First-principles data

Compound  Symmetry  Case  Theory  Result  expt.
ScTaO4 (scandium tantalate)  Cmmm, orthorhombic  -  HSE06  calculated band gap 4.25 eV  -
AlMo2Ti3  P4/mmm, tetragonal  -  optB88-vdW  DOS near EF (about ±0.4 eV) 1.019 states/eV per atom  -
YNiO3 (yttrium nickelate)  R-3c, rhombohedral  cell parameters taken from LaNiO3  PBEsol  DOS near EF (about ±0.2 eV) 0.344 states/eV per atom; spin polarization near EF -26.64 %; largest atomic spin magnetic moment 0.488 μ_B  unstrained YNiO3 (monoclinic distorted perovskite, insulating state, P21/c): ordered moment = 0.7 μB (powder, for Ni)
NBrCl  P-1, triclinic  -  HSE06+D3  lattice parameter a 4.142 Å; b-axis lattice constant 6.671 Å; c 7.159 Å; theoretical density 2.399 g/cm^3; average distance from each atom to its closest neighbor 1.948 Å; minimum first-shell distance around Cl 2.371 Å  -
ordered Ba0.25Ca0.75Si2  R32, rhombohedral  -  HSE06  enthalpy of formation -0.33 eV atom⁻¹  -
RhV5Si2  P-4m2, tetragonal  -  PBEsol  enthalpy of formation -0.62 eV atom⁻¹  -
ordered Ta0.75Nb0.25As  C2, monoclinic  -  PBEsol  Voigt–Reuss–Hill shear modulus 100.6 GPa; isotropic Young's modulus in the Voigt–Reuss–Hill (VRH) scheme 256.1 GPa; largest normal-mode wavenumber at the simulation cell's Brillouin-zone center 295.3 cm⁻¹; energy of mixing ΔE_mix (reference states: NbAs and TaAs, both in space group I41md) -1.578 meV atom⁻¹; Poisson's ratio (Voigt–Reuss–Hill average) 0.273; longitudinal wave velocity of the polycrystalline aggregate 5.325 km s⁻¹  -
PtNb2V  P4_2/mmc, tetragonal  -  MS1  net magnetization 0.20 Bohr magnetons per atom  -